DFT results

Within DFT-r2SCAN, BaMnTaN3 in Pnma is found to have a net spin moment of 0.0 μB/atom.

CuMnFeO3 in P2_1/m, monoclinic was studied in DFT-r2SCAN, where its K0 equals 140 GPa.

Within DFT-r2SCAN, Co3Pt4Sb in P4/mmm is found to have an E_f of -0.1 eV atom⁻¹.

YCoZn4 in R3m, rhombohedral was studied in DFT-r2SCAN (remark: the magnetic order is undecided), where its net spin moment equals 0.0 μB/atom.

carbon dioxide phase I(210) surface was studied in DFT-r2SCAN, where its surface energy σ equals 0.1 J m-2.

Mo4CH2(101) surface in Pbam, orthorhombic was studied in DFT-PBEsol, where its surface energy σ equals 2.9 J m-2.

Within DFT-r2SCAN, CrMnAlC in Pmma is found to have a largest atom-resolved magnetic moment of 2.38 μB, a saturation magnetisation μ_0M_s of 0.00 T, an absolute spin polarisation at the Fermi level of 0.00 % and an energy of the lowest non-ferromagnetic order relative to the ferromagnetic state of -5 meV per magnetic atom.

Zn10Fe3P11S36 in P1, triclinic was studied in r2SCAN+rVV10, where its magnetization allowing for noncollinear spins equals 0.02 T and its energy of the FM state above the lowest magnetic order (collinear or noncollinear) equals 193 meV per magnetic atom.

NaInS2 in R-3m, rhombohedral was studied in DFT-HSE06, where its atomic volume equals 21 Å³/atom. Experimentally, NaInS2 (R-3m) has a volume of 20.76 Å³/atom (diffraction).

BaIn2ZrSe6 in P-1, triclinic was studied in DFT-r2SCAN, where its density equals 5.00 g cm⁻³ and its ΔE vs. competing phases equals 43 meV atom⁻¹.

Mg3Sb2As4 in I4_122, tetragonal was studied in r2SCAN+rVV10, where its E_f equals -0.3 eV atom⁻¹.

LiMn2CuAs2 in P-4m2, tetragonal was studied in DFT-r2SCAN, where its net spin moment equals 0.0 μB/atom.

K4FeTe3 in Cc, monoclinic was studied in DFT-r2SCAN, where its atomic volume equals 40 Å³/atom.

LiCoCr4S8 in F-43m, cubic was studied in DFT-r2SCAN, where its E_f equals -1.0 eV atom⁻¹.

Within DFT-r2SCAN, K2[B(OH)3](C4H2O4) in P2_12_12_1, orthorhombic is found to have a K0 of 20 GPa.

Within DFT-r2SCAN, Zn2ZrGeN4 in Pm, monoclinic is found to have a density of 6.15 g cm⁻³, a ΔE vs. competing phases of 44 meV atom⁻¹ and a crystal binding energy relative to isolated atoms of 4.64 eV atom⁻¹.

V3Te2Se in R-3m, rhombohedral was studied in r2SCAN+rVV10, where its E_f equals -0.7 eV atom⁻¹.

Within r2SCAN+U, Zn3FeO4 in Cmcm, orthorhombic is found to have an E_f of -1.4 eV atom⁻¹.

The (11-20) facet of barium chloride (BaCl2) in R-3m, rhombohedral was studied in r2SCAN+rVV10, where its surface energy σ equals 0.2 J m-2.

Within DFT-HSE06, ScHSe in P-6m2, hexagonal is found to have a calculated electronic band gap of 1.5 eV.

CoGaGeO5 in P4/nmm, tetragonal was studied in r2SCAN+U (remark: the magnetic order is undecided), where its largest atom-resolved magnetic moment equals 2.80 μB and its saturation magnetisation μ_0M_s equals 0.00 T.

Within DFT-r2SCAN, Mn3InAl5 in P4/nmm, tetragonal is found to have an atomic volume of 15 Å³/atom.

Within PET-MAD, harmonic, on a structure that the potential relaxed and DFT didn't, Sr3La2As4 in C2/m, monoclinic is found to have a frequency of the softest zone-centre optic mode with a machine-learning interatomic potential (negative when imaginary) of 7 cm-1, a highest Γ-point phonon frequency without LO-TO splitting (machine-learning potential) of 196 cm-1, a lowest phonon frequency at cell-doubling wavevectors from a machine-learning potential (negative if imaginary) of 3 cm-1, a wavenumber of the largest imaginary mode from a machine-learned force field (written as negative, 0 if absent) of 0 cm-1, a maximum phonon frequency (machine-learning potential) of 213 cm-1 and a mean phonon frequency ⟨ω⟩ (MLIP) of 116 cm-1.

Sc2Zr5O10Se2S in R3m, rhombohedral was studied in r2SCAN+rVV10, where its density equals 5.46 g cm⁻³ and its crystal binding energy relative to isolated atoms equals 7.09 eV atom⁻¹.